First-principles data

At the r2SCAN level, zinc blende CuBr shows a density ρ of 5.28 g/cm3, an energy above the lowest-energy combination of other phases of 48 meV atom⁻¹ and a cohesive energy per atom of 2.94 eV per atom. Experiment gives it a density of 5.132 g/cm³ (γ, 289 K, pycnometry) and a cohesive energy of 132.8 kcal/mol, or 2.879 eV per atom.
At the r2SCAN level, tetragonal La₅Ni₂As (No. 123) shows a density ρ of 6.28 g/cm3, an energy above the lowest-energy combination of other phases of 149 meV atom⁻¹, a cohesive energy per atom of 4.45 eV per atom and a total density of states (TDOS) at EF of 1.02 per eV per atom.
At the r2SCAN+U level, tetragonal Mn₅CrO₆ (No. 131) shows a net spin moment of 0.0 Bohr magnetons per atom.
At the r2SCAN level, orthorhombic Ti₂NiB₃ (No. 47) shows a density ρ of 5.47 g/cm3, an energy above the lowest-energy combination of other phases of 23 meV atom⁻¹, a cohesive energy per atom of 6.36 eV per atom and a total density of states (TDOS) at EF of 0.32 per eV per atom.
According to r2SCAN+rVV10, triclinic MgCoSb₆ (No. 2) has a density ρ of 6.42 g/cm3, an energy above the lowest-energy combination of other phases of 90 meV atom⁻¹, a cohesive energy per atom of 3.04 eV per atom and a total density of states (TDOS) at EF of 0.12 per eV per atom.
At the r2SCAN+rVV10 level, monoclinic FeCoRhSbAs₄ (No. 9) shows a density ρ of 7.91 g/cm3, an energy above the lowest-energy combination of other phases of 72 meV atom⁻¹, a cohesive energy per atom of 4.14 eV per atom and a total density of states (TDOS) at EF of 0.19 per eV per atom.
According to r2SCAN+rVV10, tetragonal HgWI₆ (No. 132) has a site magnetic moment (max.) of 1.41 μ_B, a saturation magnetic polarisation Js of 0.00 T and an energy change from FM to the most stable non-FM ordering of -43 meV per magnetic atom.
At the r2SCAN level, orthorhombic K₃Tl₂Sn₄ (No. 71) shows a volume per atom of 37 A^3/atom.
At the r2SCAN+U level, brownmillerite Sr₂Fe₂O₅ (No. 46) shows a shear modulus of elasticity of 57 GPa and a modulus of elasticity of 149 GPa.
According to r2SCAN+U, cubic Cs₂TlFeF₆ (No. 225) has a B0 of 41 GPa.
According to HSE06, Tl3In2O5(OH)5 (Pnma) has a computed minimum vertical gap between the valence and conduction bands of 2.09 eV and a computed energy gap including spin-orbit interaction of 2.09 eV.
According to r2SCAN, tetragonal (NO₂)Zr₂(AsO₄)F₆ (No. 109) has a ΔHf of -2.5 eV per atom.
According to r2SCAN, tetragonal Ti₅Fe₂GeC₅ (No. 123) has a net spin moment of 0.0 Bohr magnetons per atom.
According to r2SCAN, tetragonal InTaN (No. 139) has a ΔHf of -0.7 eV per atom.
According to HSE06, pyrochlore Ca₂Sb₂O₇ has a K_HSE06 of 166 GPa, a HSE06 shear modulus G of 106 GPa and a Young's modulus calculated with HSE06 of 262 GPa. In the lab, Ca2Sb2O7 (Imma) shows a bulk modulus of 154.6 GPa (295 K, high-pressure X-ray diffraction to 9.23 GPa).
At the r2SCAN level, monoclinic Rh₂Si₃Bi (No. 11) shows a volume per atom of 18 A^3/atom.
At the r2SCAN level, orthorhombic MnFeGe₂ (No. 44) shows a computed VBM–CBM gap of 0.0 eV.
At the PBEsol+DMFT at 600 K with a fixed double counting level, tetragonal BaMn₂O₆ (No. 123) (double counting: fixed, bands: pbesol, kelvin: 600) shows a percentage of magnetic-ion-derived states at the poorer edge of the DMFT gap Eg, reported as 0 if Eg is zero or set by a wide band of 0.00 % and a DMFT average long-lived local moment per Mn atom of 1.71 μ_B.
According to r2SCAN, the (112) surface plane of tetragonal CuMn₂WN₄ (No. 82) has a surface energy γ of 1.3 J/m2.
According to r2SCAN, hexagonal ReCN (No. 187) has a net spin moment of 0.0 Bohr magnetons per atom.
According to r2SCAN, orthorhombic ScSi₃N₅ (No. 61) has a computed minimum vertical gap between the valence and conduction bands of 3.55 eV.
According to r2SCAN, Th3Mo2N7 (Pm) has a ΔHf of -1.3 eV per atom.
At the r2SCAN level, trigonal CoSnSi₂ (No. 164) shows a density ρ of 5.99 g/cm3, an energy above the lowest-energy combination of other phases of 80 meV atom⁻¹, a cohesive energy per atom of 4.55 eV per atom and a total density of states (TDOS) at EF of 0.39 per eV per atom.
At the r2SCAN level, HfGe2N4 (Pnma) shows a computed minimum vertical gap between the valence and conduction bands of 1.93 eV.